DFT results

Sc2AgSn in Fm-3m / DFT (PBEsol) (remark: without LO-TO splitting) / highest optical phonon frequency at Γ 211 cm⁻¹
hcp Co in P63/mmc / EAM (force field) (remark: without LO-TO splitting) / highest optical phonon frequency at Γ 360 cm⁻¹
Cd2Zn2STe3 in Pmm2 / PET-OMAD-S (machine-learned potential) (remark: without LO-TO splitting) / highest optical phonon frequency at Γ 249 cm⁻¹
magnesium indium tin oxide (MgIn2SnO6) in P-3m1 / PET-OMat-S+D3(BJ) (machine-learned potential) (remark: without LO-TO splitting) / highest optical phonon frequency at Γ 661 cm⁻¹
InGaS3 in Cmc21, +1.5% biaxial strain in the (010) plane / r2SCAN+D3(BJ) (remark: without LO-TO splitting) / highest optical phonon frequency at Γ 382 cm⁻¹
tin silicide (SnSi3) in P-3m1, on the lattice of GeSi3 / DFT (LDA) (remark: without LO-TO splitting) / highest optical phonon frequency at Γ 539 cm⁻¹
W-Co-Cu compound W2Co3Cu in R-3m / DFT (r2SCAN) (remark: doubtful: the cells may be in different spin or electronic states, so their differences needn't come from the stated change; without LO-TO splitting) / highest optical phonon frequency at Γ 416 cm⁻¹
Ta-In compound Ta2In in I4/mmm / DFT (PBEsol) (remark: without LO-TO splitting) / highest optical phonon frequency at Γ 187 cm⁻¹
Mn-Fe-Al compound Mn3FeAl4 in P4/mmm, +3% biaxial strain in the (110) plane / SevenNet-0 (machine-learned potential) (remark: without LO-TO splitting) / highest optical phonon frequency at Γ 276 cm⁻¹
chalcopyrite silver aluminum diselenide, at 1.5 GPa / DFT (r2SCAN) (remark: without LO-TO splitting) / highest optical phonon frequency at Γ 370 cm⁻¹
LuInN2 in I41/amd / DFT (r2SCAN) (remark: without LO-TO splitting) / highest optical phonon frequency at Γ 512 cm⁻¹
Mg-Co-Ga compound Mg2Co3Ga in R-3m, +2% biaxial strain in the (0001) plane, other dimensions held / DFT (PBEsol) (remark: without LO-TO splitting) / highest optical phonon frequency at Γ 321 cm⁻¹
vanadium gallium oxide (V3GaO6) in R3 / DFT (PBEsol) (remark: without LO-TO splitting) / highest optical phonon frequency at Γ 602 cm⁻¹
GeCu2O4 in C2/c, +2.4% uniaxial strain along [100], other dimensions held / MACE-MPA-0+D3(BJ) (machine-learned potential) (remark: without LO-TO splitting) / highest optical phonon frequency at Γ 647 cm⁻¹
La-Pt-Zn compound LaPt2Zn2 in P4/mmm / vdW-DF3-opt2 (remark: without LO-TO splitting) / highest optical phonon frequency at Γ 229 cm⁻¹
Hf3Rh2Cu in P4/mmm, on the lattice of Hf3Co2Cu / DFT (r2SCAN) (remark: without LO-TO splitting) / highest optical phonon frequency at Γ 179 cm⁻¹
Co-Pd-Ni compound CoPdNi4 in F-43m / MACE-MPA-0 (machine-learned potential) (remark: without LO-TO splitting) / highest optical phonon frequency at Γ 389 cm⁻¹
AlIn3N2PAs in P1, -2% uniaxial strain along [001] / hybrid DFT (HSE06) (remark: without LO-TO splitting) / highest optical phonon frequency at Γ 666 cm⁻¹
Ti6Al2C in P4/mmm / PET-MAD-S 1.6 (machine-learned potential) (remark: without LO-TO splitting) / highest optical phonon frequency at Γ 710 cm⁻¹
WZrS2Se2 in P3m1, +0.8% biaxial strain in the (0001) plane / r2SCAN+rVV10 (remark: without LO-TO splitting) / highest optical phonon frequency at Γ 386 cm⁻¹
PbSe2 in I4/mcm, at 0.5 GPa / DFT (PBEsol) (remark: without LO-TO splitting) / highest optical phonon frequency at Γ 260 cm⁻¹
Zr-Pt-Ga compound ZrPtGa in P6_3/mmc, -0.75% uniaxial strain along [11-20] / DFT (PBEsol) (remark: without LO-TO splitting) / highest optical phonon frequency at Γ 256 cm⁻¹
zinc-blende BeSe in F-43m, +2.4% biaxial strain in the (111) plane, other dimensions held / DFT (PBEsol) (remark: without LO-TO splitting) / highest optical phonon frequency at Γ 492 cm⁻¹; vs experimental value: BeSe (F-43m): highest zone-centre phonon 501 cm⁻¹ (film, Raman scattering)
In4Ga3P3As4 in R3m, +3% uniaxial strain along [0001], other dimensions held / DFT (r2SCAN) (remark: without LO-TO splitting) / highest optical phonon frequency at Γ 341 cm⁻¹
Ba2GeSe4 in Ama2, -1.6% biaxial strain in the (001) plane / DFT (PBEsol) (remark: without LO-TO splitting) / highest optical phonon frequency at Γ 273 cm⁻¹
NiCuGa in Amm2 / hybrid DFT (HSE06) (remark: without LO-TO splitting) / highest optical phonon frequency at Γ 314 cm⁻¹
SnPt4S3Se7 in P3m1 / rVV10 (remark: without LO-TO splitting) / highest optical phonon frequency at Γ 289 cm⁻¹
Cu-Sn-Bi compound CuSnBi in F-43m / hybrid DFT (HSE06) (remark: without LO-TO splitting) / highest optical phonon frequency at Γ 107 cm⁻¹
Ga4Se3S2 in C2/m / MACE-MPA-0 (machine-learned potential) (remark: without LO-TO splitting) / highest optical phonon frequency at Γ 251 cm⁻¹
TiCoCuAl in Pmm2 / EAM (force field) (remark: doubtful: it relaxed to a cell whose proportions differ from the given one's by over 8%; without LO-TO splitting) / highest optical phonon frequency at Γ 305 cm⁻¹
MgTiZnGa in Pmmm / DFT (r2SCAN) (remark: without LO-TO splitting) / highest optical phonon frequency at Γ 327 cm⁻¹
LuHgOS in Cmme / hybrid DFT (HSE06) (remark: without LO-TO splitting) / highest optical phonon frequency at Γ 527 cm⁻¹